Lu2CuB4O10 (P21/c): theory against experiment

### Volume
| source | value | notes |
|---|---|---|
| r2SCAN+U | 8.83 Å³/atom | calculated |
| r2SCAN | 8.83 Å³/atom | calculated |
| experiment | 8.85 Å³/atom | diffraction |